DFT results

crystal, space group, system, theory, remark, result, experimental value
LuNi2B2C, I4/mmm, "(100) surface, 3.4 Å film", PBEsol, -, work function φ 4.6 eV, -
ordered Hg₀.₅Zn₀.₅Te, R3m, "(112̄0) slab, 4.4 Å film", PBE, -, calculated VBM–CBM gap 1.8 eV, -
beta-CuCl, -, "(112̄0) slab, 9.3 Å film", rSCAN, -, CBM depth below vacuum 3.8 eV, -
Bi₂PCl₂I, Pmn2₁, -, PBE+D3(BJ), -, bulk modulus 20 GPa, -
Ga₂AlAs₃, Imm2, "(010) slab, 6.0 Å film", PET-OMat-S (machine-learned potential), -, γ_surf 0.6 J/m², -
SrH₂, -, "(111)-oriented slab, about 10 Å thick, with Cl for the outermost H", PBE, -, calculated VBM–CBM gap 2.1 eV, -
ordered CsBr₀.₅Cl₀.₅, Fm3̄m, -, WC, -, m_e* 0.32 mₑ, -
Cu₂GaAlO₄, P3̄m1, "(112̄0) slab, 7.4 Å film", PBEsol, -, calculated VBM–CBM gap 0.9 eV, "bulk CuAl0.5Ga0.5O2 (alloy, R-3m): band gap = 2.84 eV (optical absorption)"
InAlSbAs, P3m1, "neutral vacant Al site (next to 4 As), 36-atom cell", PBE0, doubtful, total spin moment per cell 1 μ_B, -
rutile-type ZrO2, P42/mnm, -, PBE, -, unit-cell parameter a 4.903 Å; c-axis length 3.266 Å, -
MoSTe, Cm, "atomically thin sheet, 3 layers", LDA, doubtful, ionization potential 5.6 eV, -
AlBN₂, Pmc2₁, "(010) slab, 15.0 Å film", TPSS, doubtful: it includes the strain energy of another functional's geometry, γ_surf 2.9 J/m², -
ordered W₀.₅Mo₀.₅, P2₁/m, "(001) slab, 20.5 Å film", r2SCAN, -, calculated VBM–CBM gap 0.0 eV, -
CoCuAl, F4̄3m, "(110) slab, 7.9 Å film", PBEsol, "doubtful: the cells may differ in a second way, such as a distortion that only some of them made, so their differences needn't come from the stated change", work function φ 3.7 eV, -
ZnTe, F-43m, "(110) surface, 6.6 Å film", PBE+D3(BJ), -, CBM depth below vacuum 3.6 eV, ZnTe (F-43m): electron affinity = 3.5 eV (300 K)
Mo₃S₄Se₂, Cm, "atomically thin sheet, 2 layers", PBE+D3(BJ), -, average nearest-neighbor distance 2.427 Å; distance between the outermost atomic planes 9.473 Å; average spacing between adjacent layers 6.177 Å, -